Computed values

Within SevenNet-0 (machine-learned potential), CrCo3 in I4/mmm is found to have a V/N of 10.7 A^3/atom.

rhombohedral Cd₃MnTe₄ in R3m (alternating spin-up and spin-down (10-10) planes) was studied in GGA-PBEsol, where its V/N equals 33.0 A^3/atom.

monoclinic tungsten diphosphide was studied in GGA-PBEsol, where its V/N equals 14.4 A^3/atom. Experimentally, it has a volume of 14.60 Å³/atom (diffraction).

cubic In₄SnSe₄ in Pa-3 was studied in HSE, where its V/N equals 30.1 A^3/atom.

Ni3Co3Ga2 in Pmmm (+2.4% biaxial strain in the (001) plane) was studied in CHGNet 0.3.0 (machine-learned potential), where its V/N equals 11.6 A^3/atom.

Within rev-vdW-DF2, orthorhombic Ti₂H₃Br₃ in Amm2 is found to have a V/N of 21.9 A^3/atom.

Ca3Sc3Sn2TaO14 in P321 (at 6 GPa) was studied in HSE, where its V/N equals 13.4 A^3/atom.

trigonal ordered BaAl₁.₅In₀.₅O₄ in P3 was studied in HSE, where its V/N equals 15.9 A^3/atom.

orthorhombic SrPb₂Se₃ in Immm was studied in OFR2, where its V/N equals 29.1 A^3/atom.

Within GGA-PBEsol, tetragonal CuRuSi₂ in P4/mmm is found to have a V/N of 12.6 A^3/atom.

Within GGA-PBEsol, hexagonal Mg₇Li in P-6m2 is found to have a V/N of 22.0 A^3/atom.

Within LDA, chalcopyrite AgInSe2 in I-42d (+2.4% uniaxial strain along [001]) is found to have a V/N of 26.5 A^3/atom. In the lab, unstrained AgInSe2 (I-42d) shows a volume of 27.00 Å³/atom (diffraction).